r2SCAN on r2SCAN+rVV10 geometries predicts that the reaction B-N + H2 → B-H + H-N of one molecule with one B-N bond in amorphous Si₂₈B₂₄N₅₄C₈H₁₀ cell representing SiBCN with 8 at.% H (lowest value found among bonds of this type) (remark: the same calculation in r2SCAN+rVV10 missed its lab check on reaction energies; the glass is a bond-switching model; this glass's gap and easiest reactions may be those of defects) has an E(product) − E(empty glass) − E(free molecule) of -1.45 eV.
r2SCAN predicts that a suspended (110)-oriented film, 1.05 nm in thickness, of RuAl (ruthenium aluminide) (Pm-3m) (slab of 5 atomic layers, ordered H adlayer (7.9 atoms/nm²) on the top surface) (remark: this method missed its lab check on elements' work functions; magnetic here, unlike the bulk, perhaps spuriously) has a mean work function φ (upper and lower surfaces) of 4.87 eV.
r2SCAN gives In₂PdSr (Cmcm) (a < c < b) a lattice parameter a of 4.548 angstrom, a lattice parameter b of 10.945 angstrom and a unit-cell edge length c of 7.941 angstrom. Experimentally, it has a = 4.535, b = 10.798, c = 7.904 Å (powder, X-ray diffraction, on the paper's own axes).
PBEsol (partly with r2SCAN force constants) + T-matrix and Boltzmann transport predicts that As-site Se in GaAs (gallium(III) arsenide) (defects of charge +1, ignoring scattering from mobile carriers) (remark: the same calculation in r2SCAN missed its lab check on dopants that give free carriers; the defect's scattering is probably a little low) has a lattice heat conductivity for 1 × 10¹⁷ defects per cubic centimetre at room temperature of 35.9 W m⁻¹ K⁻¹, a kL (300 K, defect conc. 1e18 cm⁻³) of 35.9 W m⁻¹ K⁻¹, a κL at room temperature with 1 × 10¹⁹ defects/cm³ of 35.5 W m⁻¹ K⁻¹, a phononic thermal conductivity at room temperature with 1 × 10²⁰ defects per cubic centimeter of 32.7 W m⁻¹ K⁻¹ and a kL (300 K, defect conc. 1e21 cm⁻³) of 21.8 W m⁻¹ K⁻¹.